Cs2Au2I3Cl3 (Fmm2, no. 42), -1.2% strain applied along the [001] axis / PBE / longest distance from Au to its first shell of neighbours 2.688 Å / mean transverse strain 0.246 %
MgSiSb2 (P3m1) / PET-OMat-S (machine-learned potential) / volume 31.6 Å³ per atom
alpha-TiO (C2/m) / SevenNet-l3i5 (machine-learned potential) / volume 10.9 Å³ per atom [experimental value: volume = 10.80 Å³/atom (diffraction)]
Hg2Sn2S3Te (Pmmm) / BLYP (remark: doubtful: it includes the strain energy of another functional's geometry) / energy of formation -0.36 eV per atom
hcp Ru (P63/mmc), at 4 GPa / WC / lowest optical phonon at the zone centre (negative if imaginary) 200.6 cm⁻¹
B2 CoAl (Pm-3m, no. 221), ε_biax = -2% in the (001) plane / EAM (force field) / energy relative to the unstrained cell -5.330 meV/atom / mean in-plane stress, positive in tension 6.417 GPa
ThO2 (P42/mnm, no. 136) / LDA / energy relative to the fluorite structure 283.9 meV/atom
Rb2AgSbCl6 (Fm-3m, no. 225), ε_biax = -2.4% in the (111) plane / r2SCAN / hole mass (harmonic mean over directions) 0.375 m_e / energy relative to the unstrained cell 4.140 meV/atom / mean in-plane stress, positive in tension -0.881 GPa
Co4HfZrSi4 (Cmmm, no. 65) / PET-OMat-S (machine-learned potential) / lowest optical phonon at the zone centre (negative if imaginary) 97.80 cm⁻¹
alpha-quartz SiO2 (P3221, no. 154), ε_biax = +3.6% in the (0001) plane / PBEsol / lowest optical phonon at the zone centre (negative if imaginary) 98.02 cm⁻¹ / mean electronic relative permittivity 2.392 / long-wavelength refractive index (mean over directions) 1.547 / birefringence (extraordinary less ordinary index) -0.003 [experimental value: unstrained SiO2 (quartz (amethyst), P3121): size of the birefringence = 0.009 (single crystal); unstrained SiO2 (quartz, P3121): refractive index = 1.544 (optical frequencies); unstrained SiO2 (α-quartz, P3121): electronic permittivity = 2.4]
Ti4CoNi3Si4 (Pm), -1% biaxial strain in the (001) plane / MACE-MPA-0 (machine-learned potential) / volume 13.1 Å³ per atom
LaCu2Sn2 (P4/nmm), +4.5% uniaxial strain along [001] / r2SCAN / volume 21.8 Å³ per atom [experimental value: unstrained LaCu2Sn2 (P4/nmm): volume = 20.94 Å³/atom (diffraction)]
ordered Hf0.5Zr0.5N (P-6m2, no. 187), ε_biax = -1.5% in the (0001) plane / PBEsol / density of states within about 0.4 eV of the Fermi level 0.279 states/eV per atom
CuZnSe2 (R3m, no. 160) / r2SCAN+rVV10 / density of states within about 0.2 eV of the Fermi level 0.481 states/eV per atom / mean Fermi velocity 4.507 10⁵ m/s
BaSrTi2O6 (P4mm, no. 99), ε_biax = +1.5% in the (001) plane / optB88-vdW (remark: doubtful: the cell isn't fully relaxed) / hole mass (harmonic mean over directions) 1.192 m_e / energy relative to the unstrained cell 5.174 meV/atom / mean in-plane stress, positive in tension 4.328 GPa
Y4Sc2AlInN8 (Pm, no. 6) / PBE / energy of formation -1.35 eV per atom
CuAu-ordered Ga2PAs (P-4m2), +0.5% uniaxial strain along [001] / PBEsol / lowest optical phonon at the zone centre (negative if imaginary) 85.35 cm⁻¹
Ga2S2Te (I41md), at 2 GPa / HSE06@PBE / theoretical smallest direct gap 2.899 eV
MgZn2O3 (P3m1, no. 156) / PBE / bulk modulus 124 GPa
RbAgF3 (Pm-3m, no. 221) / PBEsol (remark: without LO-TO splitting) / top optical phonon 436 cm⁻¹ [experimental value: RbAgF3 (tetragonal distorted perovskite, I4/mcm): highest zone-centre phonon = 477 cm⁻¹ (powder, 300 K, Raman)]
Co2PtNi (P4/mmm, no. 123) / SevenNet-l3i5 (machine-learned potential) / energy of formation -0.09 eV per atom
anti-CdCl2-type Cs2O (R-3m), -2.4% biaxial strain in the (0001) plane / MACE-MPA-0 (machine-learned potential) (remark: doubtful: it relaxed to a cell whose proportions differ from the given one's by over 8%) / energy relative to the unstrained cell 2.738 meV/atom / mean in-plane stress, positive in tension -0.626 GPa
In4NP2As (R3m, no. 160) / PBEsol / energy of formation -0.02 eV per atom
ordered Cd0.5Hg0.5Se (R3m, no. 160), ε_biax = -2% in the (0001) plane / HSEsol / theoretical band gap 0.41 eV
HfZrS2Se2, 2D slab, +2% in-plane biaxial strain / optB86b-vdW / energy relative to the unstrained cell 8.141 meV/atom / mean in-plane stress, positive in tension 1.647 N/m
Hf2ZrAl (Pmm2), -0.8% biaxial strain in the (010) plane / PBE / density of states within about 0.2 eV of the Fermi level 0.872 states/eV per atom / mean Fermi velocity 2.637 10⁵ m/s / energy relative to the unstrained cell 1.440 meV/atom / mean in-plane stress, positive in tension -1.386 GPa
AgIn (P4mm, no. 99), relaxed from Cmm2 / MACE-MPA-0 (machine-learned potential) (remark: doubtful: it relaxed to a cell whose proportions differ from the given one's by over 8%) / energy of formation 0.01 eV per atom
Ag2Cu2Al (R3m, no. 160), +3.6% strain applied along the [0001] axis / EAM (force field) / volume 15.4 Å³ per atom
MoReS4 (P-6m2) / PBE / density of states within about 0.2 eV of the Fermi level 0.532 states/eV per atom / spin polarisation near the Fermi level 19.94 % / largest spin moment on one atom 0.414 μB
ScPb2NbO6 (Pmm2, no. 25) / PBE / lattice constant a 4.006 Å / lattice constant b 8.083 Å / lattice constant c 4.485 Å / density 7.413 g/cm³ / mean distance to the nearest neighbour 2.038 Å / shortest distance from Sc to its first shell of neighbours 1.983 Å
Mg2SnGeO6 (R3, no. 146) / LDA / hole mass (harmonic mean over directions) 1.855 m_e
CoAuCu2Sn4 (P3m1) / PBE / volume 19.6 Å³ per atom